Calculated properties

Compound, Symmetry, System, Method, Remark, net magnetization [Bohr magnetons per atom], lab value
cubic AmO2, Fm-3m, -, HSE12, -, 1.67, -
trigonal PuCs2Cl6, P-3m1, -, PBEsol+SOC, -, 0.41, -
tetragonal In2Ag4YCe, P4/mmm, -, DFT-r2SCAN, doubtful, 0.12, -
trigonal Al3Ni2Ru4Ti3, P-3m1, P-3m1 order with 33% unlike pairs, DFT-PBEsol, -, 0.04, -
Fe3Co3Ni4, P3m1, -, DFT-HSE06, -, 1.70, "Fe3Co3Ni4 (alloy, Fm-3m): saturation moment per atom 1.459 μB (saturation magnetisation from 60-300 K extrapolated to 0 K)"
tetragonal AlMnSi, P4/nmm, -, DFT-PBEsol, -, 0.54, -
Heusler-type Mn3Si, -, -1% uniaxial strain along [111], r2SCAN+SOC, -, 0.75, -
Mn2Hg3Se2Te3, C2/m, -, DFT-r2SCAN, -, 0.61, -
Mn2Pt3Zn, P-3m1, -, DFT-r2SCAN, not the ground state, 1.54, -
orthorhombic Mn3STe2, Imm2, on the lattice of Zn3STe2, DFT-HSE06, -, 2.50, -
orthorhombic VTi3O8, C222, "-2.25% biaxial strain in the (100) plane, other dimensions held", DFT-PBEsol, -, 0.08, -
Ag3ReF7, Cm, -, DFT-r2SCAN, -, 0.27, -
trigonal PbFe2, P-3m1, -, TASK, -, 1.82, -
hexagonal RuCoMn3Ge3, P6322, -, MS-B86bl, -, 1.29, -
tetragonal Ir2MnTa, P4/mmm, spins up-up-down, DFT-PBEsol, -, 0.15, -
tetragonal CrCs2ClBr5, I4mm, spins alternating (110) planes, DFT-r2SCAN, -, 0.00, -
TbPtC2, Amm2, +1% uniaxial strain along [100], DFT-PBEsol, -, 1.44, -
cubic VS, Fm-3m, -, DFT-PBEsol, not the ground state, 0.84, -
cubic ZnCoIrTa, F-43m, -, DFT-PBEsol, -, 0.24, -
monoclinic Pt3Fe8Mn, P2/m, -, OFR2, not the ground state, 2.16, -
orthorhombic MnGeO2, Cmc21, -, r2SCAN+rVV10, -, 0.00, -
L21 SnMnCu2, -, spins tetrahedral, DFT-r2SCAN, -, 0.00, SnMnCu2 (Fm-3m): saturation moment per atom 1.02 μB (printed as average moment per Mn atom)
monoclinic Fe3Se4, C2/m, "-3% uniaxial strain along [100], other dimensions held", DFT-PBEsol, -, 0.27, "unstrained Fe3Se4 (C2/m): saturation moment per atom 0.1671 μB (powder, experimental value quoted from Tewari 2020)"
orthorhombic SnFeCu2S4, Fmm2, -, rSCAN, -, 0.00, -